crystal	space group	method	bulk elastic modulus [GPa]	observed
rhombohedral Ge2TeI2	R-3m	r²SCAN	17	-
orthorhombic ScSI	Pmmn	r²SCAN	18	-
hexagonal SnAg3	P6_3/mmc	r²SCAN	88	-
Ni2GaO4	Fd-3m	r²SCAN	215	-
monoclinic TiLaSrN3	C2/c	r²SCAN	100	-
BeB2O4	Cc	r²SCAN	250	-
cubic ZnFe3	Fm-3m	r²SCAN	162	-
monoclinic CaVO5As	P2_1	r²SCAN	83	-
monoclinic SnAsTe3	P2_1/m	r²SCAN	25	-
AcZrNbO6	P-31c	r²SCAN	132	-
PbAs2Te4	P21/m	r2SCAN+rVV10	26	-
Li2Sn2Te3	R-3m	r2SCAN+rVV10	38	-
rhombohedral Mg2SeS	R-3m	r2SCAN+rVV10	74	-
Hf3C2Cl2	R-3m	r²SCAN	55	-
Li4Pt	I4/m	r²SCAN	39	-
trigonal Pd6BH3	P31m	r²SCAN	161	-
monoclinic Ga2Pt2O7	C2/m	r²SCAN	77	-
monoclinic AgK3	C2/m	r²SCAN	5	-
Ga3AlP4	P-43m	r²SCAN	88	-
tetragonal CrB	-	r²SCAN	270	CrB (Cmcm): bulk modulus 269 GPa (powder, X-ray diffraction under hydrostatic compression)
hexagonal HgTi5B8	P-6m2	r²SCAN	211	-
rhombohedral Sn4PtNi2	R-3m	r²SCAN	116	-
tetragonal SnHf2GeO8	I-42m	r²SCAN	222	-
orthorhombic RuTcY	Imma	r²SCAN	175	-
Y2Sc2Te3Se2S2	P2/m	r²SCAN	37	-
rhombohedral ScLuSbAs	R3m	r2SCAN+rVV10	80	-
monoclinic CoFeSi2	P2_1	r²SCAN	233	-
tetragonal VAu2CuTe4	P-42m	r²SCAN	31	-
Ti2NbAlC2	P63/mmc	GGA-PBEsol	174	-
orthorhombic GaCsSb3As	Pnma	r2SCAN+rVV10	28	-
Al2TeO6	Pbcn	r²SCAN	229	-
tetragonal GeSi3S8	P-4	r2SCAN+rVV10	31	-